Computed values

As1 Cd2 Sb3 Sn2 [C2, no. 5] ([100] axis strained uniaxially by +3%) was studied in r²SCAN, where its V/N equals 33.6 Å³ per atom.
Within vdW-DF2, ordered Sr0.25Ca0.75S [P4/mmm, no. 123] ([110] axis strained uniaxially by -1.5%) is found to have a V/N of 25.6 Å³ per atom.
S1 Se1 Sn2 Te2 [Pm, no. 6] was studied in r²SCAN, where its V/N equals 30.0 Å³ per atom.
In the lab, BP (F-43m) shows a volume of 11.68 Å³/atom (diffraction). boron monophosphide [Fmm2, no. 42] was studied in LDA, where its V/N equals 16.1 Å³ per atom.
ZrV2B2 [I4/mmm] was studied in PBEsol, where its V/N equals 11.4 Å³ per atom.
Within r²SCAN+rVV10+SOC, Cd1 Na1 P1 [P63/mmc, no. 194] is found to have a V/N of 21.9 Å³ per atom.
Within HSE06, Ag2Sb2O7 [C2/m] is found to have a V/N of 15.3 Å³ per atom.
In experiments on Y2C (R-3m), the volume is 22.71 Å³/atom (diffraction). yttrium hypocarbide electride [R-3m, no. 166] was studied in r²SCAN+SOC, where its V/N equals 23.2 Å³ per atom.
Cl4 In2 Rb1 Tl1 [P2/m, no. 10] was studied in OFR2, where its V/N equals 32.0 Å³ per atom.
Au4 Li1 [I4/mmm, no. 139] was studied in r²SCAN+D4+SOC, where its V/N equals 16.2 Å³ per atom.
Cl8 Cu1 Pd1 Sr2 [Fmmm, no. 69] was studied in PET-OMat-S+D3(BJ) (machine-learned potential) (remark: not the ground state), where its V/N equals 24.8 Å³ per atom.
Fe2Rh [Fd-3m] was studied in r²SCAN (remark: doubtful), where its V/N equals 12.7 Å³ per atom.
Au2 Cd1 Pd6 Zn3 [I4mm, no. 107] was studied in r²SCAN, where its V/N equals 15.2 Å³ per atom.
Within PBEsol, Zr2MoWGe4Si4 [C222] is found to have a V/N of 15.5 Å³ per atom.
NiRu2Al3 [P-3m1] was studied in PBEsol, where its V/N equals 12.7 Å³ per atom.
Co1 Mo1 Pt2 [P4/mmm, no. 123] was studied in OFR2, where its V/N equals 14.1 Å³ per atom.